Computed values

Nb3V2N5 [Amm2] by PET-OMat-S (machine-learned potential) → incompressibility 319 GPa
MgCdZnO3 [Imm2] by PBE → incompressibility 111 GPa
ordered Ca3Sn0.5Si0.5N [Fm-3m] by PBEsol → incompressibility 60 GPa
W3ReSe8 [P-6m2] by PBE+D3(BJ) → incompressibility 51 GPa
AlB2-type magnesium diboride by r2SCAN → incompressibility 153 GPa [observed: bulk modulus = 147.2 GPa]
CsBaI3 [Pm-3m] by PBE → incompressibility 11 GPa
LiAg3I4 [C2/m] by MACE-MPA-0 (machine-learned potential) → incompressibility 27 GPa
zinc-blende copper(I) bromide by LDA → incompressibility 70 GPa [observed: bulk modulus = 36.6 GPa (powder, high-pressure neutron diffraction)]
Sn2Bi2Se5 [Cm] by PET-OMat-S (machine-learned potential) → incompressibility 31 GPa
SrPbSn2O6 [Pmm2] by MACE-MPA-0 (machine-learned potential) → incompressibility 119 GPa
ZrWN [Cm] by PET-MAD-S 1.6 (machine-learned potential) → incompressibility 242 GPa
InGaAlAs3 [P3m1] by SevenNet-0 (machine-learned potential) → incompressibility 53 GPa
Ti4NbN5 [R-3m] by PET-OMat-S (machine-learned potential) → incompressibility 275 GPa
ordered CdS0.2Se0.4Te0.4 [R3m] by SevenNet-l3i5 (machine-learned potential) → incompressibility 39 GPa
PbSb2O6-type nickel antimonate by SevenNet-0 (machine-learned potential) → incompressibility 124 GPa
SiSn [P63mc] by PBE → incompressibility 56 GPa
WRe3 [P4/mmm] by PBEsol → incompressibility 369 GPa
Li3In [Fm-3m], constrained to the Li3Hg lattice by revPBE → incompressibility 39 GPa
ordered Ge0.25Si0.75 [R-3m] by LDA → incompressibility 91 GPa
PdSeS [Pca2_1] by rVV10 → incompressibility 46 GPa
ordered HgSe0.5Te0.5 [R3m] by PBE → incompressibility 38 GPa
HfNbCN [P4/mmm] by MACE-MPA-0 (machine-learned potential) → incompressibility 308 GPa
PbGeO4 [Cmmm] by SevenNet-l3i5+D3(BJ) (machine-learned potential) → incompressibility 155 GPa
antiperovskite tetracobalt nitride by PET-OMat-S (machine-learned potential) → incompressibility 213 GPa
rock-salt indium nitride [Fm-3m] by optB88-vdW → incompressibility 157 GPa [observed: bulk modulus = 163 GPa (rock-salt, high-pressure phase, zero-pressure value, energy-dispersive XRD)]
Nb3CP2 [R32] by PBEsol → incompressibility 215 GPa
ordered WS1.25Te0.75 [Pm] by SevenNet-0+D3(BJ) (machine-learned potential) → incompressibility 49 GPa
Sn2HfZrO6 [R3m] by SevenNet-0 (machine-learned potential) → incompressibility 94 GPa
rock-salt ZrN [Fm-3m] by PET-OMat-S (machine-learned potential) → incompressibility 239 GPa [observed: bulk modulus = 248 GPa]
ScTaO4 [Pnc2] by SevenNet-l3i5 (machine-learned potential) → incompressibility 162 GPa
HfSnTi2O8 [P2] by PBEsol → incompressibility 184 GPa
Ag2GeWSe6 [R3] by PET-OMat-S (machine-learned potential) → incompressibility 44 GPa